Q: What does GGA-PBEsol give for TlNaLi2Cl6 (Pmm2, #25) (under 4.5 GPa)?
A: The cell volume per atom is 19.9 A^3/atom.

Q: What does rigid-ion Morse (force field) give for SrZrO3 (Pnma) (+1.5% uniaxial strain along [010])?
A: The cell volume per atom is 14.1 A^3/atom.
Experimentally, unstrained SrZrO3 (Pnma) has a volume of 13.79 Å³/atom (diffraction).

Q: What does GFN1-xTB (tight binding) give for CSi9 (I-4, #82) (remark: doubtful)?
A: The average electron effective mass is 0.42 m₀.

Task: estimate the GGA-PBEsol result for InGaAlSb3 (P3m1, #156).
Answer: computed bandgap energy 0.00 eV

Q: What does r²SCAN give for PbCl2 (Fm-3m, #225) (+1.5% strain applied along the [110] axis)?
A: The cell volume per atom is 28.7 A^3/atom.
Experiment gives unstrained PbCl2 (Pnma) a volume of 25.91 Å³/atom (diffraction).

Q: What does rigid-ion Morse (force field) give for Sc2SnO5 (Cmcm, #63)?
A: The shear modulus (VRH average) is 70.67 GPa, the Young's modulus (Voigt–Reuss–Hill average) is 185.9 GPa, the VRH Poisson's ratio is 0.316, the longitudinal wave velocity of the polycrystalline aggregate is 7.651 km s⁻¹, the speed of sound (shear waves, polycrystal) is 3.972 km s⁻¹ and the θD from the mean sound velocity is 557.6 K.

Q: What does PBE+U give for SrFe2TiO6 (R3, #146) (remark: doubtful)?
A: The hole effective mass (harmonic mean over directions) is 1.842 m₀.

Task: estimate the SevenNet-l3i5 (machine-learned potential) result for AgCdO2 (R-3m, #166).
Answer: lowest zone-centre optic mode frequency (negative when imaginary) -112.5 cm-1

Task: estimate the GGA-PBE result for ScTiC2 (R-3m, #166) (-1% strain applied along the [0001] axis).
Answer: cell volume per atom 11.4 A^3/atom

Q: What does r²SCAN give for TiP (Fm-3m) (started as rocksalt) (remark: doubtful: it includes the strain energy of another functional's geometry)?
A: The ΔE relative to P63/mmc is -36.22 meV atom⁻¹.

Q: What does GGA-PBE give for MnRuCo2Pb2 (P-3m1) (+0.75% uniaxial strain along [1-100])?
A: The length of lattice vector a is 4.432 Å, the c is 5.657 Å, the mass density is 11.93 g/cm³, the mean nearest-neighbour distance is 2.677 Å, the min. Pb–1NN distance is 2.635 Å and the d_max from Pb to its first coordination shell is 3.067 Å.

Task: estimate the HSE06@PBE result for ordered In0.2Ga0.4Al0.4P (Cm, #8).
Answer: computed smallest direct gap 2.561 eV

Task: estimate the GGA-PBE result for double perovskite Sr2CuWO6.
Answer: cell volume per atom 12.9 A^3/atom
Measurements on Sr2CuWO6 (I4/m) find a volume of 12.40 Å³/atom (diffraction).

Task: estimate the GGA-PBE result for Ag5CuSn2 (P21/m) (remark: doubtful: it includes the strain energy of another functional's geometry).
Answer: formation energy 0.07 eV per atom

Q: What does WC give for face-centered cubic Au?
A: The DOS near EF (about ±0.2 eV) is 0.295 states/eV per atom and the mean Fermi velocity ⟨vF⟩ is 13.09 10⁵ m/s.

Q: What does GGA-PBEsol give for InSbS4 (Cmmm, #65)?
A: The cell volume per atom is 23.4 A^3/atom.